When AgIn (space group C2/m, #12) is calculated with DFT (r2SCAN), the volume is 21.0 Å³ per atom.

When MgZn2O3 (space group P3m1, #156) is calculated with DFT (PBE), the volume is 12.3 Å³ per atom.

When MgTi2O5 (Cmcm) is measured, the volume is 11.37 Å³/atom (diffraction). When pseudobrookite-type MgTi2O5 is calculated with PET-OMAD-S (machine-learned potential), the volume is 11.3 Å³ per atom.

We ran MEAM (force field) on CoPd (space group C2/m, #12) and found that its volume is 12.9 Å³ per atom.

When CdMg2Zn2Te5 (space group Pm) is calculated with PET-OMat-S (machine-learned potential), the volume is 32.9 Å³ per atom.

When Na3Li5Se4 (space group P-43m) is calculated with MACE-MPA-0 (machine-learned potential), the volume is 21.7 Å³ per atom.

When BiSbTe3 (space group R3m, #160) is calculated with PBE+D3(BJ), the volume is 32.5 Å³ per atom.

We ran revPBE on Ga3As2Sb (space group Imm2, #44) and found that its volume is 26.4 Å³ per atom.

We ran rev-vdW-DF2 on TiMoTe4 (space group Pmn2_1, #31) and found that its volume is 25.5 Å³ per atom.

We ran DFT (PBEsol) on Hf4CN3 (space group C2/m, #12) and found that its volume is 11.6 Å³ per atom.

We ran SevenNet-l3i5 (machine-learned potential) on ordered AlAs0.5Sb0.5 (space group Cm, #8) and found that its volume is 27.1 Å³ per atom.

We ran PET-OMat-S (machine-learned potential) on Pd2GeSi (space group Pmn21) and found that its volume is 15.8 Å³ per atom.

We ran DFT (LDA) on SnZn2O3 (space group Cm, #8) and found that its volume is 13.2 Å³ per atom.

As measured, GeS (Pnma) has a volume of 20.48 Å³/atom (diffraction). We ran rVV10 on GeS (space group R3m, #160) and found that its volume is 21.9 Å³ per atom.

We ran MACE-MPA-0 (machine-learned potential) on NaSrP (space group P-62m, #189) and found that its volume is 25.6 Å³ per atom.

We ran MACE-MPA-0 (machine-learned potential) on ordered Na1.5Li1.5Sb (space group P3m1, #156) and found that its volume is 24.6 Å³ per atom.

When Bi2Pd (I4/mmm) is measured, the volume is 24.46 Å³/atom (diffraction). When Bi2Pd (space group I4/mmm) is calculated with DFT (PBE), the volume is 25.5 Å³ per atom.

When zinc-blende Si0.5Sn0.5 is calculated with DFT (PBE), the volume is 28.3 Å³ per atom.

We ran PET-MAD-S 1.6 (machine-learned potential) on In3GaAs2Sb2 (space group Pmm2, #25) and found that its volume is 30.1 Å³ per atom.

When NbZr2TiSi4 (space group Pm, #6) is calculated with PET-OMAD-S (machine-learned potential), the volume is 16.1 Å³ per atom.

Measurements on PtPb4 (P4/nbm) find a volume of 26.55 Å³/atom (diffraction). We ran EAM (force field) on PtPb4 (space group P4/nbm) (remark: doubtful: it relaxed to a cell whose proportions differ from the given one's by over 8%) and found that its volume is 29.1 Å³ per atom.

When CaSiGe (space group R3m) is calculated with PET-OMat-S (machine-learned potential), the volume is 23.5 Å³ per atom.

We ran DFT (PBEsol) on ordered AlP0.5As0.5 (space group Pmn2_1, #31) and found that its volume is 21.6 Å³ per atom.

When MgSnN2 (space group R3m, #160) is calculated with MACE-MPA-0 (machine-learned potential), the volume is 14.6 Å³ per atom.

When NiTe2 (P-3m1) is measured, the volume is 22.94 Å³/atom (diffraction). We ran DFT (PBE) on 1T-NiTe2 and found that its volume is 24.0 Å³ per atom.

We ran SevenNet-0+D3(BJ) (machine-learned potential) on ordered Sn0.5Si0.5O2 (space group P2_1, #4) (remark: doubtful: it relaxed to a cell whose proportions differ from the given one's by over 8%) and found that its volume is 14.4 Å³ per atom.

We ran MACE-MPA-0 (machine-learned potential) on Pt3PdSi4 (space group Pmc2_1, #26) and found that its volume is 15.1 Å³ per atom.

When In2GaAlN4 (space group Cm) is calculated with PET-OMAD-S (machine-learned potential), the volume is 13.2 Å³ per atom.

We ran PET-MAD-S 1.6 (machine-learned potential) on Ag6InSn (space group P4/mmm, #123) and found that its volume is 18.7 Å³ per atom.

We ran PET-OMAD-S (machine-learned potential) on ordered Sb2Se0.5Te2.5 (space group C2/m, #12) and found that its volume is 30.5 Å³ per atom.

When Nb2W3Mo2 (space group C2/m) is calculated with PET-OMat-S (machine-learned potential), the volume is 16.6 Å³ per atom.

When In2O3 (R-3c) is measured, the volume is 12.61 Å³/atom (diffraction). We ran DFT (PBEsol) on In2O3 (space group Pbcn) and found that its volume is 12.4 Å³ per atom.